crystal; symmetry; system; experiment; method; theoretical electronic band gap [eV]
TaPt4Ni4; I4/mmm; -; -; HSE06 hybrid DFT; 0.00
A15 V3Ge; Pm-3n; -1.5% uniaxial strain along [110]; unstrained V3Ge (A15, Pm-3n): band gap = 0 eV (a metal, no gap); PBEsol+DMFT; 0.00
RbCsAg2Te2; P-3m1; -; -; DFT-LDA; 0.34
AgBC4PN3; R3m; -; -; GGA-PBEsol; 3.66
InMgSb; R3m; -2.4% biaxial strain in the (0001) plane; -; r2SCAN meta-GGA; 0.00
HfO2; Pbcn; +1.5% uniaxial strain along [001], other dimensions held; unstrained HfO2 (amorphous): band gap = 5.7 eV (electron energy loss spectroscopy); evGW@r2SCAN; 7.15
Zn2Hg3S2Te3; Imm2; at 6 GPa; -; GGA-PBEsol; 0.00
AgAlS2; P3m1; -; AgAlS2 (I-42d): band gap = 3.13 eV (single crystal, room-temperature gap); GGA-PBEsol; 1.77